First-principles data

## InGa3S4 (P3m1), As substituting for S (site 2 of 4), 1 in 16
MACE-MPA-0+D3(BJ) (machine-learned potential) results
substitutional energy: 1.93 eV

## In4N3Cl3 (Cm)
PET-OMat-S (machine-learned potential) results
bulk modulus B: 32 GPa

## ordered W0.25Mo0.75S2 (Cm)
DFT-LDA results
hole conductivity effective mass (directional harmonic mean): 0.736 mₑ

## ordered Hf0.5Ti0.5O2 (P-42_1m), neutral F in an interstitial position (F(i)), simulation box of 24 atoms
DFT (PBE) results
M_tot per cell: 1 μB
maximum atom-resolved spin moment: 0.387 μB

## NiZnSn2, (10-10) film, about 7 Å thick, with In for the outermost Sn
DFT (PBEsol) results
mean nearest-neighbor separation: 2.511 angstrom
substituent–host NN distance in the slab: 2.534 angstrom

## WNbS3Se (P1), substitutional Te on the Se site (Te(Se)) (next to 2 Nb and 1 W), 1/4 substitution
rev-vdW-DF2 results
remark: doubtful: it includes the strain energy of another functional's geometry
substitutional energy: 0.76 eV

## layered hexagonal AlN, (11-20) slab, t_film = 6.6 Å
DFT (PBE) results
remark: doubtful: it includes the strain energy of another functional's geometry
surface energy σ: 2.00 J/m^2

## 1T-HfSe2 (P-3m1), sheet, 3 layers
PBE+D3(BJ) results
cleavage energy E_cl: 0.45 J/m^2

## ordered Ge0.75Si0.25O2 (R-3), substitutional Ga on the Ge site (Ga(Ge)), 1/6 substitution
r2SCAN meta-GGA results
substitutional energy: 0.67 eV

## TiGeSi (C2/c), (110) slab, t_film = 7.6 Å
DFT (PBE) results
remark: doubtful: it includes the strain energy of another functional's geometry
surface energy σ: 1.86 J/m^2

## 3R-CaSi2 (R-3m)
r2SCAN meta-GGA results
mean atomic volume: 22.4 Å^3/atom
measured: CaSi2 (P-3m1): volume = 22.25 Å³/atom (diffraction)

## Sn3CuO4 (Pmm2), 2D slab, 3L
PBE+D3(BJ) results
cleavage energy E_cl: 0.47 J/m^2